Simulation summary

| compound | symmetry | system | experiment | functional | remark | result |
|---|---|---|---|---|---|---|
| C18H10Cl2O2S2 | P-1 | - | optical gap 2.08 eV (295 K, optical spectroscopy) | TASK | - | calculated smallest direct gap 1.604 eV |
| AlTiB4 | P6/mmm | - | - | PBEsol+DMFT | - | calculated band gap 0.00 eV |
| CoAu2MgC | P4/mmm | on the lattice of MgRh2CoC | - | DFT (LDA) | - | density of states within about 0.2 eV of the Fermi level 0.616 states/eV per atom; largest spin moment on one atom 0.000 μB |
| Zn4O3Se | I-42m | - | - | MACE-MPA-0 (machine-learned potential) | - | elastic constant C44 52.01 GPa; Poisson's ratio (Hill average) 0.345; longitudinal speed of sound in a polycrystal 5.219 km/s; transverse speed of sound in a polycrystal 2.541 km/s; elastic Debye temperature 347.8 K |
| Al2Sr3O6 | I4/mmm | +1.2% biaxial strain in the (100) plane | - | SevenNet-0 (machine-learned potential) | - | volume 13.4 Å³ per atom |
| K2CO3 | P21/m | on the lattice of Ag2CO3 | - | DFT (PBEsol) | doubtful | hole mass (harmonic mean over directions) 2.618 m_e |
| AlB2-type NbB2 | P6/mmm | - | band gap 0 eV (AlB2 type, a metal, no gap) | hybrid DFT (HSE06) | - | calculated band gap 0.00 eV |
| HgCd6S7 | R3m | - | - | DFT (r2SCAN) | - | calculated band gap 1.03 eV |
| K2CdSiSe4 | I-42m | - | - | DFT (r2SCAN) | - | mean electron mass 0.24 electron masses |
| Fe7Pt | Pmmm | - | - | EAM (force field) | without LO-TO splitting | top optical phonon 322 cm⁻¹ |
| C5H4F2OS2 | C2/c | - | - | RS-DDH | - | calculated smallest direct gap 6.345 eV |
| HgCd2MgTe4 | P3m1 | P3m1 order with 10% unlike pairs | - | hybrid DFT (HSE06) | - | density 5.700 g/cm³; mean distance to the nearest neighbour 2.827 Å; lattice constant a 4.623 Å; lattice constant c 30.22 Å |
| Pd6MnTa | P4/mmm | at 10 GPa | - | SevenNet-l3i5 (machine-learned potential) | - | shear modulus (Hill average) 79.36 GPa; Young's modulus (Hill average) 211.2 GPa; elastic constant C11 282.9 GPa; elastic constant C12 164.1 GPa; elastic constant C13 171.0 GPa; elastic constant C33 295.3 GPa |
| chalcopyrite ZnSiAs2 | - | -1.2% biaxial strain in the (110) plane | - | DFT (PBEsol) | - | energy relative to the unstrained cell 3.234 meV/atom; mean in-plane stress, positive in tension -1.940 GPa |
| Ni5PtFeMn | Amm2 | - | - | PET-OMat-S (machine-learned potential) | - | volume 11.9 Å³ per atom |
| beta-WB | Cmcm | -1.6% uniaxial strain along [010] | unstrained WB (Cmcm): band gap 0 eV (a metal, no gap) | HISS+SOC | - | calculated band gap 0.00 eV |